{"compound": "schafarzikite-type MnSb2O4", "method": "r²SCAN", "calculated band gap [eV]": 1.27, "experiment": "band gap = 2.65 eV (optical band gap)"}
{"compound": "Y3InS6", "space_group": "Cmc21, orthorhombic", "method": "HSE06", "calculated band gap [eV]": 3.02}
{"compound": "Na2Si2S5", "space_group": "Cmcm, orthorhombic", "method": "HSE06", "calculated band gap [eV]": 4.50}
{"compound": "stannite CuZn2InS4", "space_group": "I-42m", "method": "r2SCAN+rVV10", "calculated band gap [eV]": 1.21}
{"compound": "olivine-type Mg2SiSe4", "method": "HSE06", "calculated band gap [eV]": 3.06}
{"compound": "Zn2V2O7 (zinc pyrovanadate)", "space_group": "P21/c, monoclinic", "method": "HSE06", "calculated band gap [eV]": 4.44}
{"compound": "RhSbO4", "space_group": "I41md, tetragonal", "method": "r2SCAN+U", "calculated band gap [eV]": 0.74}
{"compound": "rhodochrosite (manganese(II) carbonate)", "space_group": "R-3c, rhombohedral", "method": "r²SCAN", "calculated band gap [eV]": 3.45}
{"compound": "Ca2InPN4", "space_group": "Pmn21, orthorhombic", "method": "HSE06", "calculated band gap [eV]": 2.17}
{"compound": "SrZr2O5", "space_group": "Pnma, orthorhombic", "method": "r2SCANh", "calculated band gap [eV]": 5.49}
{"compound": "Y9Mg4Co", "space_group": "P63/mmc, hexagonal", "method": "r²SCAN", "calculated band gap [eV]": 0.00}
{"compound": "chalcopyrite silver aluminum disulfide", "method": "HSE06", "calculated band gap [eV]": 3.16, "experiment": "band gap = 3.19 eV (the energy of the direct band-edge exciton, at 300 K, by thermoreflectance spectroscopy, on a single crystal)"}